DFT results

| Compound | measured | Method | Formation energy per atom [eV per atom] |
|---|---|---|---|
| orthorhombic beta-lithium metaaluminate | LiAlO2 (P41212): formation enthalpy -1190 kJ/mol (298 K, Kubaschewski's thermochemical tables) | r²SCAN | -3.0 |